First-principles data

GFN1-xTB (tight binding) predicts that SiGe (space group P-3m1) has a cell volume per atom of 23 Å³ per atom.
PET-OMat-S (machine-learned potential) predicts that InGa3O6 (space group Cm) (-2% biaxial strain in the (010) plane) has a cell volume per atom of 12 Å³ per atom.
PBE predicts that Zr2CsP2 (space group I4/mmm) has a cell volume per atom of 31 Å³ per atom.
Stillinger-Weber (force field) predicts that Cd2SSe (space group P-4m2) (biaxial ε_∥ = +3%, (110) plane) has a cell volume per atom of 27 Å³ per atom.
MACE-MPA-0 (machine-learned potential) predicts that L12 Pd3Ti has a cell volume per atom of 15 Å³ per atom. Measurements on Pd3Ti (Pm-3m) find a volume of 13.94 Å³/atom (diffraction).
PET-OMat-S (machine-learned potential) predicts that SnSi5C6 (space group P3m1) (under uniaxial strain of -1% in the [0001] direction) has a cell volume per atom of 11 Å³ per atom.
r²SCAN predicts that Co3PtGe2Si2 (space group Pm) has a cell volume per atom of 13 Å³ per atom.
PBEsol gives YScN2 (space group P4/mmm) a cell volume per atom of 13 Å³ per atom.